Calculated properties

## fayalite (iron orthosilicate)
GGA-PBEsol results
energy of formation: -1.7 eV/atom
lab value: formation enthalpy = -343.7 kcal/mol, or -2.129 eV/atom (298 K)

## GdCd4O(BO3)3 (Cm)
optB88-vdW results
calculated band gap: 2.0 eV

## cubic barium zirconate
revTPSS results
bulk modulus: 159 GPa

## strontium zirconate (Pnma)
BEEF-vdW results
volume: 14 Å³/atom
lab value: volume = 13.79 Å³/atom (diffraction)

## M'-yttrium tantalate
GGA-PBEsol results
energy of formation: -3.3 eV/atom
lab value: formation enthalpy = -2067 kJ/mol (M' monoclinic, powder, 298 K, oxide melt solution calorimetry with literature oxide enthalpies)

## full-Heusler Ru2TiGe
SCAN results
lattice constant a: 6.017 Å
lab value: a = 6.034 Å (polycrystal, 300 K, powder X-ray diffraction)

## α-chromia
r2SCAN+D4 results
remark: in its own antiferromagnetic order
net moment: 0.0 μB/atom

## niobium iron antimonide (F-43m)
BEEF-vdW results
energy of formation: -0.3 eV/atom

## CdIn2S4 (Fd-3m)
HSE06 hybrid DFT results
lattice constant a: 10.899 Å
lab value: a = 10.797 Å

## alpha-TiPt
r2SCAN+D3 results
lattice constant a: 4.569 Å
lattice constant b: 2.759 Å
lattice constant c: 4.823 Å
lab value: a = 4.592, b = 2.761, c = 4.838 Å (powder, on the paper's own axes)

## Sr(N3)2 (Fddd)
GGA-PBEsol results
volume: 15 Å³/atom

## cubanite (CuFe2S3)
vdW-DF3-opt2 results
spin moment of Fe: 2.55 μB
lab value: ordered moment = 3.2 μB (orthorhombic cubanite, single crystal, for Fe, neutron diffraction)

## boron sulfide-I
r2SCANh results
calculated band gap: 3.1 eV
lab value: B2S3 (phase not stated): band gap = 3.7 eV

## TiMn2 (P6_3/mmc)
r2SCAN+rVV10 results
energy of formation: -0.1 eV/atom
lab value: formation enthalpy = -0.3 eV per atom (give or take 0.023, at 298 K, by drop calorimetry)

## CdI2-type germanium diiodide (P-3m1)
r2SCAN+D4 results
lattice constant a: 4.241 Å
lattice constant c: 6.979 Å
lab value: a = 4.245 Å (CdI2 type)

## tetragonal KN3 (I4/mcm)
r2SCAN+rVV10 results
energy of formation: -0.2 eV/atom
lab value: formation enthalpy = -1.4 kJ/mol (298 K)

## SnP2S6 (R3)
rVV10 results
calculated least direct gap: 1.15 eV

## wurtzite-stannite copper cadmium germanium sulfide (Pmn2_1)
r2SCAN-L results
volume: 20 Å³/atom
lab value: volume = 19.85 Å³/atom (diffraction)

## half-Heusler MnPtSn (F-43m)
B3LYP results
volume: 21 Å³/atom
lab value: volume = 20.47 Å³/atom (diffraction)

## half-Heusler GdPdBi
HSE06+D3 results
bulk modulus: 98 GPa

## zinc-blende CdTe (F-43m), on the r2SCAN+rVV10 structure
G0W0@PBE results
calculated least direct gap: 1.48 eV
lab value: band gap = 1.45 eV (bulk)

## ZnB12O14(OH)10 (P2_1/c)
rVV10 results
lattice constant a: 11.570 Å
lattice constant b: 8.592 Å
lattice constant c: 8.740 Å
cell angle β: 102.45 degrees

## CaZn2P2 (P-3m1), on the r2SCAN structure
HSE06 hybrid DFT results
calculated least direct gap: 1.94 eV

## cesium triborate (P2_12_12_1)
B3LYP results
energy of formation: -2.6 eV/atom

## Pd2HfIn (Fm-3m)
r2SCAN+D4 results
lattice constant a: 6.531 Å
lab value: a = 6.534 Å (polycrystal, powder X-ray diffraction)

## cubic iron disulfide
r2SCAN0 results
bulk modulus: 122 GPa
lab value: bulk modulus = 147.4 GPa (pyrite, isotropic polycrystalline average)

## rock-salt CaSe (Fm-3m), on the r2SCAN+rVV10 structure
DD-RSH-CAM with spin-orbit coupling results
calculated band gap: 3.5 eV
lab value: band gap = 3.85 eV

## NaCl-type indium monotelluride
B3LYP results
remark: the same as its TO mode, since it is a metal in this method
LO phonon at Γ: 56.2 cm⁻¹

## Ti5Si3 (P63/mcm)
r2SCAN+rVV10 results
energy of formation: -0.8 eV/atom
lab value: formation enthalpy = -580 kJ/mol (298 K)

## marcasite FeTe2 (Pnnm)
r2SCAN meta-GGA results
energy of formation: -0.1 eV/atom
lab value: formation enthalpy = -0.249 eV/atom (298 K)

## tetragonal tungsten disilicide (I4/mmm)
r2SCAN+rVV10 results
cohesive energy: 6.34 eV per atom

## hcp osmium
r2SCAN0 results
Debye temperature: 516 K
lab value: Debye temperature = 500 K (hexagonal)